{"compound": "Mg2AlSi2", "space_group": "Immm, no. 71", "system": "under uniaxial strain of +0.8% in the [010] direction", "method": "r2SCAN meta-GGA", "length of lattice vector a [Å]": 3.952, "cell parameter along the b axis [Å]": 5.589, "cell parameter along the c axis [Å]": 8.168, "theoretical density [g/cc]": 2.425, "average nearest-neighbor distance [Å]": 2.583, "shortest bond length from Al to its first coordination sphere [Å]": 2.559}
{"compound": "SrMg2Ir4Si4", "space_group": "I-42m, no. 121", "method": "SCAN", "D(E) averaged from about 0.4 eV below to about 0.4 eV above E_F [states/eV per atom]": 0.386}
{"compound": "C6H8I4Hg2N2", "space_group": "P-1, no. 2", "method": "rVV10", "conduction-band effective mass [m0]": 0.82}
{"compound": "CaZnAsI", "space_group": "R-3m, no. 166", "system": "[1-100]–[0001] shear strain: +1.8%", "method": "SOGGA", "conduction-band effective mass [m0]": 0.13}
{"compound": "C17H22B10", "space_group": "P-1, no. 2", "system": "pressurized to 1.5 GPa", "method": "r2SCAN+D3(BJ)", "volume per atom [Å3/atom]": 8.2, "experiment": "C17H22B10 (P-1) at ambient pressure: volume = 9.63 Å³/atom (293 K, diffraction)"}
{"compound": "Ir2Te", "space_group": "P63/mmc", "method": "DFT (PBEsol)", "formation energy from the elements [eV atom⁻¹]": 0.35}
{"compound": "Y2PdAg", "space_group": "Fm-3m, no. 225", "method": "DFT (PBEsol)", "minimum optical phonon frequency ω_min at the Γ point (imaginary modes negative) [cm^-1]": 58.21}
{"compound": "CrAu2", "space_group": "Pnma, no. 62", "method": "PBEsol+DMFT", "max. long-lived d moment (PM state) [Bohr magnetons]": 4.371, "largest unscreened (instantaneous) d-shell local moment [Bohr magnetons]": 4.451}